## hexagonal GeSb4Te7 in P-3m1
HSE03 results
calculated lowest direct bandgap: 0.408 eV

## C₂SiTa in P3m1, no. 156
PET-OMAD-S (machine-learned potential) results
atomic volume: 12.2 Å^3/atom

## AgAlSSe in Cc, no. 9
DFT (PBEsol) results
enthalpy of formation: -0.66 eV per atom

## MnSe₄Y₂ in P3m1, no. 156, under 1.5 GPa pressure
DFT (PBEsol) results
lattice parameter along the a axis: 4.574 angstrom
cell length c: 11.57 angstrom
crystallographic density D_x: 4.345 g/cm^3
average nearest-neighbour interatomic distance: 2.567 angstrom
average first-shell bond length around the Mn site: 2.341 angstrom

## TaSe₂ (tantalum diselenide), 2D sheet
DFT (r2SCAN) results
density of electronic states g(E) within roughly 0.2 eV on either side of the Fermi level: 0.760 states/eV per atom

## 3C-silicon carbide in F4̄3m, no. 216
DFT (PBEsol) results
atomic volume: 10.4 Å^3/atom
observed: volume 10.35 Å³/atom (diffraction)

## Ru2GeSi in P21, +1.5% uniaxial strain along [010]
hybrid DFT (HSE06) results
remark: doubtful: the step to a band edge, which was taken from another method's bands, may not hold here
calculated lowest direct bandgap: 0.668 eV
observed: unstrained RuSi0.5Ge0.5 (alloy, P213): band gap 0.2 eV (electrical transport)

## AlCu₃In₂O₆ in C2/m, no. 12, biaxially strained by +1% in the (001) plane
DFT (PBE) results
calculated bandgap energy: 0.46 eV

## AlInN₄Sc₂ in P2/m, no. 10, +2.25% strain along [001], no Poisson relaxation
DFT (PBE) results
calculated lowest direct bandgap: 1.439 eV

## AlMg₂Tl in F4̄3m, no. 216
PBEsol+D3(BJ)-ATM results
density of electronic states g(E) within roughly 0.2 eV on either side of the Fermi level: 0.418 states/eV per atom

## BiSeTh in P4/nmm, no. 129
DFT (PBEsol) results
bulk modulus: 81 GPa

## Mo₂Zr Laves phase, biaxially strained by -0.8% in the (001) plane
DFT-LDA results
density of electronic states g(E) within roughly 0.2 eV on either side of the Fermi level: 0.532 states/eV per atom
E(ε) − E(0): 1.667 meV atom⁻¹
average of the two in-plane principal stresses (tension taken as positive): -1.920 GPa

## CaO₆SrTi₂ in I4̄2m, no. 121, under 2 GPa pressure
SCAN results
calculated lowest direct bandgap: 2.736 eV

## Ba2TiSnO6 in P4/mmm
DFT (PBE) results
bulk modulus: 147 GPa

## AgVTe2 in R-3m
DFT (PBEsol) results
remark: not the ground state
crystallographic density D_x: 7.497 g/cm^3
average nearest-neighbour interatomic distance: 2.803 angstrom
lattice parameter along the a axis: 3.848 angstrom
cell length c: 21.46 angstrom
V-site bond length averaged over the 6 nearest neighbours: 2.752 angstrom

## B₄Co₃LaO₁₂ in R32, no. 155, biaxially strained by +3% in the (0001) plane
LAK results
CBM effective mass: 2.11 m_e

## Sc2AlP3 in P-6m2, at 7.5 GPa
DFT (r2SCAN) results
density of electronic states g(E) within roughly 0.2 eV on either side of the Fermi level: 0.159 states/eV per atom

## marcasite-type ruthenium diantimonide in Pnnm, no. 58, biaxially strained by -1% in the (001) plane
DFT (PBEsol) results
minimum optical phonon frequency ω_min at the Γ point (imaginary modes negative): 88.74 1/cm

## MnCoPd3Cu3 in P-4m2
SevenNet-l3i5 (machine-learned potential) results
minimum optical phonon frequency ω_min at the Γ point (imaginary modes negative): 77.15 1/cm

## B2 MnNi in Pm3̄m, no. 221
DFT (PBE) results
total magnetic moment per atom: 2.18 μB per atom

## AgInOSe in Pmm2, no. 25
PBE+D3(BJ) results
density of electronic states g(E) within roughly 0.2 eV on either side of the Fermi level: 0.226 states/eV per atom
average v_F: 4.083 10⁵ m/s

## Mn₂V in P6₃/mmc, no. 194
DFT-LDA results
remark: doubtful: it includes the strain energy of another functional's geometry
enthalpy of formation: -0.15 eV per atom

## fluorite hafnium oxide
DFT-LDA results
remark: doubtful: it includes the strain energy of another functional's geometry
energy relative to the P21/c phase: 58.97 meV atom⁻¹

## Si₂Tc₂Th in I4/mmm, no. 139, biaxially strained by +0.8% in the (001) plane
SevenNet-l3i5 (machine-learned potential) results
minimum optical phonon frequency ω_min at the Γ point (imaginary modes negative): 56.57 1/cm

## rock-salt sodium iodide
PBE0@PBE results
calculated lowest direct bandgap: 5.402 eV
observed: band gap 5.8 eV

## BGaP₂ in P3m1, no. 156
DFT (PBE) results
minimum optical phonon frequency ω_min at the Γ point (imaginary modes negative): 120.3 1/cm

## Ni₃PtSi₄ in R3, no. 146
DFT (PBEsol) results
atomic volume: 12.1 Å^3/atom

## Cu2MnTlF7 in C2/c
DFT (r2SCAN) results
largest on-site spin moment: 4.500 μB

## Ca3WO6 in P21/c, +1.6% biaxial strain in the (001) plane
SevenNet-l3i5 (machine-learned potential) results
atomic volume: 13.6 Å^3/atom
observed: unstrained Ca3WO6 (P21/c): volume 12.91 Å³/atom (diffraction)

## HfSi₄TiZr₂ in Pm, no. 6, biaxially strained by +1.6% in the (100) plane
DFT (PBEsol) results
longest Zr bond length in the first coordination shell: 2.933 angstrom
lattice strain perpendicular to the (100) planes: -0.816 %

## Cd2Hg3ZnTe6 in P3m1, P3m1 order with 30% unlike pairs
DFT (r2SCAN) results
total energy with respect to the P3m1 configuration with 20% unlike-atom pairs: 0.458 meV atom⁻¹

## AsIn₄P₃ in R3̄m, no. 166, under biaxial strain of -2.4% in the (101̄0) plane, other dimensions fixed
DFT (PBEsol) results
average nearest-neighbour interatomic distance: 2.683 angstrom
min. P–1NN distance: 2.666 angstrom
longest P bond length in the first coordination shell: 2.745 angstrom